Calculations on NdPd2As2 (I4/mmm) with PET-OMat-S (machine-learned potential) yield a formation energy of -0.84 eV per atom.

With DFT-PBEsol, we obtain for Fe3CoPtNi (P4mm) a volume of 11.9 Å³ per atom.

With DFT-PBE, we obtain for IrSb3 (Im-3) a longitudinal speed of sound in a polycrystal of 4.466 km/s, a transverse speed of sound in a polycrystal of 2.593 km/s and an elastic Debye temperature of 289.7 K. Measurements on it find a longitudinal speed of sound of 4675 m/s (skutterudite, 298 K, ultrasonic), a transverse speed of sound of 2717 m/s, or 2.717 km/s (skutterudite, 298 K, ultrasonic) and a Debye temperature of 303 K (skutterudite).

With MEAM (force field), we obtain for Fe13Mn3 (P4/mmm) ((001) biaxial strain, ε = -0.75%) an energy relative to the unstrained cell of 0.857 meV/atom and a mean in-plane stress, positive in tension of -1.539 GPa.

Calculations on Pt3Ag (Cmmm) (uniaxial strain ∥ [001]: -1.5%) with DFT-PBEsol yield a volume of 15.2 Å³ per atom. In experiments on unstrained Pt3Ag (Pm-3m), the volume is 14.83 Å³/atom (diffraction).

Calculations on WAl (Cmmm) with DFT-PBEsol yield a density of states within about 0.2 eV of the Fermi level of 0.450 states/eV per atom.

With RPBE, we obtain for an ultrathin sheet of ordered BiSbSe0.5Te2.5 (uniaxially strained by +0.75% along a shortest lattice vector) an ionization potential of 5.10 eV.

With DFT-PBEsol, we obtain for an ultrathin sheet of antimony(III) iodide (SbI3) (both in-plane lattice constants changed by +0.8%) a lowest optical phonon at the zone centre (negative if imaginary) of 26.39 cm⁻¹.

Calculations on PbZnTe2 (R-3m) with PET-OMAD-S (machine-learned potential) yield an elastic constant C44 of 21.31 GPa, a Poisson's ratio (Hill average) of 0.339, a longitudinal speed of sound in a polycrystal of 3.031 km/s, a transverse speed of sound in a polycrystal of 1.496 km/s and an elastic Debye temperature of 165.6 K.

With DFT-PBE, we obtain for Li3Cd (Fm-3m) (using the Li3Pt cell parameters) a lowest optical phonon at the zone centre (negative if imaginary) of 264.6 cm⁻¹.

With rigid-ion Morse (force field), we obtain for zinc metasilicate (ZnSiO3) (Cm) (uniaxial strain ∥ [001]: +2%) a volume of 10.1 Å³ per atom. In experiments on unstrained ZnSiO3 (C2/c), the volume is 11.05 Å³/atom (diffraction).

Calculations on an ultrathin sheet of TiPS3 with MACE-MPA-0 (machine-learned potential) yield a formation energy of -0.76 eV per atom.

Calculations on Pb3Si2C3 (Amm2) with MS2 (remark: doubtful: it includes the strain energy of another functional's geometry) yield a formation energy of 1.18 eV per atom.

Calculations on Ni3Pd (Fm-3m) with PW91 (remark: doubtful: it includes the strain energy of another functional's geometry) yield a formation energy of 0.13 eV per atom.

With DFT-PBEsol, we obtain for Ir11Ni (P-6m2) a volume of 13.8 Å³ per atom.

Calculations on NbSiC2 (P3m1) (-0.75% uniaxial strain along [1-100]) with DFT-PBE yield a density of states within about 0.2 eV of the Fermi level of 0.247 states/eV per atom.